When ordered GaAl0.5In0.5S3 [No. 8] is calculated with SevenNet-l3i5 (machine-learned potential) (remark: without LO-TO splitting), the top zone-centre optical mode is 462 cm⁻¹.

We ran optB88-vdW on ordered W0.75Mo0.25Si2 [No. 12] (at 8 GPa) and found that its density of electronic states g(E) within roughly 0.4 eV on either side of the Fermi level is 0.121 states/eV per atom.

We ran PBEsol on SiO2 (silica) [No. 12] and found that its average distance from the Si site to its first coordination shell is 1.759 Å.

When NiAs-type molybdenum mononitride is calculated with PET-OMAD-S (machine-learned potential), the average volume per atom is 9.8 Å3/atom. Experimentally, MoN (P63mc) has a volume of 10.01 Å³/atom (diffraction).

We ran PBEsol on a sheet of As2S3 (arsenic trisulfide) and found that its E_vac − E_VBM is 5.75 eV.

We ran PBE+D3(BJ) on CdPbSeTe [No. 25] and found that its calculated min. direct gap is 1.324 eV.

When ordered Ta0.25Nb0.75As0.25P0.75 [No. 25] (+1.5% uniaxial strain along [100]) is calculated with PBEsol (remark: doubtful), the density of electronic states g(E) within roughly 0.2 eV on either side of the Fermi level is 0.117 states/eV per atom.

We ran PW91 on TiCrCo4 [No. 216] (-2.25% biaxial strain in the (001) plane, other dimensions held) and found that its density of electronic states g(E) within roughly 0.2 eV on either side of the Fermi level is 1.394 states/eV per atom, its spin polarization around the Fermi energy is -10.86 % and its maximum local spin moment is 2.573 μ_B.

When TiO2-II [Pbcn] (-1.2% biaxial strain in the (010) plane) is calculated with PBEsol, the maximum first-shell bond length around titanium is 2.088 Å and the (010) out-of-plane strain is 1.279 %.

We ran PBEsol on Mo2Ti3N5 [No. 71] and found that its crystal density is 7.052 g/cc, its ⟨d_NN⟩ is 2.086 Å, its lattice parameter a is 2.976 Å, its unit cell dimension b is 4.200 Å, its lattice parameter c is 15.28 Å and its Mo-site bond length averaged over the 6 nearest neighbours is 2.140 Å.

We ran PBE on HfZrNi2Si4 [Pm] (-1.5% biaxial strain in the (001) plane) and found that its calculated band gap is 0.00 eV.

We ran PBE+D3(BJ) on Cu5CdO6 [Cm] and found that its density of electronic states g(E) within roughly 0.4 eV on either side of the Fermi level is 0.509 states/eV per atom.

When ordered InP0.5Sb0.5 [No. 156] is calculated with PBE (remark: doubtful), the density of electronic states g(E) within roughly 0.2 eV on either side of the Fermi level is 0.052 states/eV per atom.

When K2AgCoF6 [No. 225] (-0.5% biaxial strain in the (001) plane) is calculated with PBE (remark: doubtful: the cells may differ in a second way, such as a distortion that only some of them made, so their differences needn't come from the stated change), the ⟨d_NN⟩ is 2.201 Å, the smallest first-neighbour distance of silver is 2.304 Å, the maximum first-shell bond length around silver is 2.323 Å and the (001) out-of-plane strain is 0.419 %.

When a sheet of Ga4Te2SeS (-2.4% biaxial strain in its plane) is calculated with HSE06@PBE, the calculated band gap is 2.19 eV.

When In2ZnF4 [No. 139] is calculated with r2SCAN, the hole effective mass (harmonic mean over directions) is 1.239 m₀.

When Ba3LaAs2 [No. 71] is calculated with PBEsol, the density of electronic states g(E) within roughly 0.2 eV on either side of the Fermi level is 0.845 states/eV per atom, the Voigt–Reuss–Hill shear modulus is 17.48 GPa and the E_Hill is 44.70 GPa.

We ran PET-OMat-S (machine-learned potential) on NaLaPI [P4/mmm] and found that its C44 is 13.26 GPa, its Poisson's ratio (Hill) is 0.251, its polycrystalline P-wave velocity is 4.024 km s⁻¹, its transverse sound velocity v_t of the polycrystalline aggregate is 2.320 km s⁻¹ and its Debye temperature derived from elastic moduli is 245.6 K.

When C [R-3m] (-1.6% biaxial strain in the (0001) plane) is calculated with rev-vdW-DF2, the (0001) out-of-plane strain is -0.431 %.

When Bi2RuFeO6 [No. 146] (-2% biaxial strain in the (11-20) plane) is calculated with PBEsol (remark: doubtful), the density of electronic states g(E) within roughly 0.2 eV on either side of the Fermi level is 0.630 states/eV per atom and the spin polarization around the Fermi energy is 19.88 %.

We ran HSE06 on Ga2AlAs3 [P3m1] (+2% uniaxial strain along [11-20]) and found that its calculated band gap is 1.44 eV.

We ran optB88-vdW on CaCN2 (calcium cyanamide) [No. 166] and found that its lowest optical-branch frequency at the BZ center (negative for an imaginary mode) is 256.2 cm⁻¹.

We ran PBE on a sheet of WTe2 (tungsten ditelluride) (-1.5% biaxial strain in its plane) and found that its hole effective mass (harmonic mean over directions) is 0.439 m₀, its energy difference ΔE with respect to the unstrained lattice is 6.453 meV atom⁻¹ and its average in-plane stress (tensile positive) is -1.660 N/m.

When Mg5Cd2O7 [No. 139] is calculated with SevenNet-0 (machine-learned potential) (remark: without LO-TO splitting), the top zone-centre optical mode is 574 cm⁻¹.